First-principles data

PbClI in P4/nmm, no. 129 | PBEsol | calculated smallest valence-to-conduction band gap at the same k-point 2.694 eV
Ga5PAs2Sb2 in Cm, (010) surface, 4.1 Å film | HISS | calculated smallest valence-to-conduction band gap at the same k-point 2.344 eV
zinc metavanadate in Amm2, no. 38, (110)-oriented surface, 7.4 Å film | HISS | calculated smallest valence-to-conduction band gap at the same k-point 4.432 eV; vs lab value: bulk ZnV2O6 (C2/m): smallest direct gap 2.6 eV (powder, diffuse reflectance)
cesium rubidium zinc phosphide CsRbZn<sub>2</sub>P<sub>2</sub> in P-3m1, no. 164, (11-20)-oriented surface, 10.2 Å film | HSE06 | calculated smallest valence-to-conduction band gap at the same k-point 1.836 eV
rubidium thallium gold iodide RbTlAu<sub>2</sub>I<sub>4</sub> in I222, no. 23, (001)-oriented surface, 13.0 Å film | SCAN+rVV10 (remark: doubtful: the result may owe much to the strain of another method's geometry) | calculated smallest valence-to-conduction band gap at the same k-point 3.067 eV
zinc selenide in R3m, no. 160, (11-20)-oriented surface, 8.0 Å film | HSEsol | calculated smallest valence-to-conduction band gap at the same k-point 2.981 eV; vs lab value: bulk ZnSe (F-43m): band gap 2.7 eV (bulk)
γ-cesium lead iodide | HSE12 | calculated smallest valence-to-conduction band gap at the same k-point 3.557 eV
potassium scandium titanium oxide KScTi<sub>2</sub>O<sub>6</sub> in C2/c, no. 15, (001)-oriented surface, 8.8 Å film | HSE06 | calculated smallest valence-to-conduction band gap at the same k-point 5.043 eV
copper zirconium sulfide Cu<sub>2</sub>ZrS<sub>3</sub> in P2<sub>1</sub>/m, no. 11, 2D sheet, 3 layers | HISS | calculated smallest valence-to-conduction band gap at the same k-point 1.879 eV
gallium aluminum arsenide GaAl<sub>2</sub>As<sub>3</sub> in Cmc2<sub>1</sub>, no. 36 | HLE17 | calculated smallest valence-to-conduction band gap at the same k-point 1.764 eV
In<sub>3</sub>GaP<sub>2</sub>Sb<sub>2</sub> in R3m, no. 160, (11-20)-oriented surface, 8.6 Å film | r2SCAN | calculated smallest valence-to-conduction band gap at the same k-point 1.357 eV
magnesium zinc oxide MgZn<sub>3</sub>O<sub>4</sub> in P2<sub>1</sub>/m, no. 11, (010)-oriented surface, 6.0 Å film | HSE06 | calculated smallest valence-to-conduction band gap at the same k-point 2.037 eV; vs lab value: Mg0.25Zn0.75O (alloy, wurtzite, P63mc): band gap 3.8 eV (film, 300 K, optical absorption)
matlockite-type BaFI in P4/nmm, no. 129, (100)-oriented surface, 11.5 Å film | r2SCAN | calculated smallest valence-to-conduction band gap at the same k-point 4.334 eV
Sn<sub>4</sub>Ge<sub>4</sub>Se<sub>5</sub>Te<sub>3</sub> in Pm, no. 6, 2D sheet, 1 layer | HSE06 (remark: doubtful: the cells may differ in a second way, such as a distortion that only some of them made, so their differences needn't come from the stated change) | calculated smallest valence-to-conduction band gap at the same k-point 0.864 eV
SrO2 in Cmcm | HSE12 | calculated smallest valence-to-conduction band gap at the same k-point 5.352 eV
Mo3S2Se3Te in Cm, sheet, 2 layers | r2SCAN+D3(BJ) | calculated smallest valence-to-conduction band gap at the same k-point 0.823 eV
lead cyanamide in Pnma, no. 62, 2D sheet, 1 layer | HSE06 | calculated smallest valence-to-conduction band gap at the same k-point 3.231 eV
lithium barium strontium antimonide Li<sub>2</sub>BaSrSb<sub>2</sub> in P-3m1, no. 164, (11-20)-oriented surface, 4.8 Å film | LDA | calculated smallest valence-to-conduction band gap at the same k-point 0.742 eV
Zn<sub>2</sub>GaPN<sub>4</sub> in I-4, no. 82, (100)-oriented surface, 11.1 Å film | HSEsol | calculated smallest valence-to-conduction band gap at the same k-point 1.938 eV
MoTe2 in P-6m2, sheet, 4 layers | HSE06 | calculated smallest valence-to-conduction band gap at the same k-point 1.417 eV; vs lab value: MoTe2 (P63/mmc): smallest direct gap 1.06 eV (roughly, as the A exciton's energy, at an unstated temperature, by spectroscopic ellipsometry, on exfoliated multilayer flakes)
yttrium scandium indium nitride YSc<sub>2</sub>InN<sub>4</sub> in Imma, no. 74, (110)-oriented surface, 11.5 Å film | HSE06 | calculated smallest valence-to-conduction band gap at the same k-point 2.278 eV
CsSbF4 in C2, (100) surface, 7.5 Å film | HSE03 | calculated smallest valence-to-conduction band gap at the same k-point 5.520 eV
ZnTe in F-43m, (110) surface, 12.8 Å film | HSE06@PBE | calculated smallest valence-to-conduction band gap at the same k-point 2.460 eV; vs lab value: bulk ZnTe (F-43m): band gap 2.26 eV (298 K)
CuInS2, (010) film, about 8 Å thick (on the ordered crystal's own axes) | HISS | calculated smallest valence-to-conduction band gap at the same k-point 2.239 eV